We ran GGA-PBE on a 2H-LiNbS$_2$(11$\bar{2}$0) slab (P6$_3$/mmc) (8.3 Å thick film) and found that its electron affinity χ is 3.98 eV.

In experiments on bulk HfS2 (1T octahedral layered, P-3m1), the band gap is 1.96 eV. We ran LDA on a 2D sheet of 1T-hafnium disulphide (P$\bar{3}$m1) (4-layer slab) and found that its calculated band gap is 0.79 eV.

When a Pb$_\text{As}$ center in RuSbAs (Pmn2$_1$) (ε$_{biaxial}$ = -1%, strain plane (010) in the ordered-cell basis, doping level 1/8) is calculated with LAK (remark: doubtful: it includes the strain energy of another functional's geometry), the energy of substitution is 1.96 eV.

When a Sn$_\text{Ga}$ center in ordered In$_{0.5}$Ga$_{0.5}$Te (R$\bar{3}$m) (sublattice concentration 1/7) is calculated with r²SCAN, the average DOS within approximately ±0.4 eV of the Fermi level is 0.409 states/eV per atom.

Experiment gives CdCr2S4 (normal cubic spinel, Fd-3m) an ordered moment of 3 μB (single crystal, for Cr, 2 K, SQUID magnetometry). We ran LDA on CdCr2S4 (I41/amd) and found that its largest local magnetic moment (spin contribution) is 3.252 μ_B.

We ran optB86b-vdW on Ru$_2$Si (Pnma) (remark: doubtful: it includes the strain energy of another functional's geometry) and found that its heat of formation is -0.35 eV per atom.

When a B2 ruthenium monoaluminide(110) slab (8.4 Å thick film) is calculated with GGA-PBE, the workfunction is 4.81 eV.

In experiments on MoO2 (P21/c), the work function is 5.9 eV (photoemission spectroscopy). When a rutile molybdenum(IV) oxide(001) slab (4.0 Å thick film) is calculated with rVV10, the workfunction is 3.68 eV.

When Hf$_4$ZrTiN$_6$ (Cm) is calculated with SevenNet-l3i5 (machine-learned potential), the G$_{VRH}$ is 119.1 GPa, the E$_{Hill}$ is 309.6 GPa and the Poisson's ratio (Voigt–Reuss–Hill average) is 0.300.

We ran GGA-PBE on the (100) surface of Hg2MgSTe2 (Imm2) (6.7 Å film) and found that its calculated lowest direct band-gap energy E$_{dir}$ is 0.734 eV.

We ran GGA-PBEsol on a V$_\text{Si}$[0] center (site 3 of 3) in Ti$_3$Ta$_2$Si$_3$ (Ama2) (cell size N$_{atoms}$ = 32) (remark: doubtful: the average over energy may be far from the value at the Fermi level itself, and can even change the other way) and found that its average DOS within approximately ±0.4 eV of the Fermi level is 0.786 states/eV per atom.

When Ag$_2$BiO$_3$ (Pc) is calculated with r2SCAN+D3(BJ), the heat of formation is -0.65 eV per atom.

When a sheet of In4Se3S (Pm) (2 layers) is calculated with r2SCAN+rVV10 (remark: doubtful), the electron affinity χ is 4.42 eV.

When NaLiSc$_2$F$_8$ (P2/m) is calculated with SevenNet-0 (machine-learned potential), the V/N is 12.2 Å^3/atom.

When the (11$\bar{2}$0) surface plane of potassium yttrium tetrafluoride (KYF$_4$) (R$\bar{3}$m) (5.9 Å thick film) is calculated with LDA, the electron affinity χ is 1.26 eV.

We ran GGA-PBEsol on In2Ga3PAs4 (I-4m2) and found that its cell parameter a is 4.093 Å, its c is 29.00 Å, its crystal density is 5.261 g cm⁻³, its nearest-neighbor distance averaged over all atoms is 2.487 Å and its minimum nearest-neighbour distance is 2.463 Å.

When Cs$_7$K$_5$In$_2$As$_6$ (Pm) is calculated with GGA-PBE, the crystal density is 3.547 g cm⁻³, the nearest-neighbor distance averaged over all atoms is 3.168 Å, the cell parameter a is 10.35 Å, the b is 6.337 Å, the c is 12.96 Å and the ∠(a, c) of the conventional cell is 96.63 °.

When Cs$_2$InAlBrCl$_5$ (I4mm) is calculated with GGA-PBE, the energy of mixing ΔE$_{mix}$ (reference states: Cs$_2$InAlBr$_6$ and Cs$_2$InAlCl$_6$, both in space group Fm$\bar{3}$m) is 0.374 meV per atom and the highest Gamma-point phonon wavenumber of the calculated cell is 319.5 cm^-1.

We ran MACE-MPA-0 (machine-learned potential) on a V$_\text{O}$[0] center (next to 2 In and 4 Na) in InNa$_3$O$_2$ (Pmmm) (vs. pure elements, 24 atoms/cell) and found that its E$_f$ is 1.88 eV.

When an AgIn(100) slab (C2/m) (11.9 Å thick film) is calculated with optB88-vdW, the average DOS within approximately ±0.2 eV of the Fermi level is 0.332 states/eV per atom.

When a rock-salt lead(II) selenide(001) slab (12.4 Å thick film) is calculated with WC (remark: doubtful: it includes the strain energy of another functional's geometry), the γ$_{surf}$ is 0.26 J/m².

We ran r²SCAN on a V$_\text{Ca}$[0] center in rutile-type calcium dibromide (P4$_2$/mnm) (cell size N$_{atoms}$ = 24) and found that its mean outward relaxation of the nearest neighbours around the defect is -0.004 Å and its maximum atomic displacement in the host lattice is 0.075 Å.

When a neutral Sb vacancy in PbSb2O3S3 (Cm) (27-atom cell, from the pure elements) is calculated with r²SCAN, the E$_f$ is 4.44 eV.

When a Ga$_\text{Sn}$ center (site 1 of 2) in epsilon-AuSn$_2$ (sublattice concentration 1/16) is calculated with GGA-PBE (remark: doubtful: it includes the strain energy of another functional's geometry), the energy of substitution is 0.05 eV.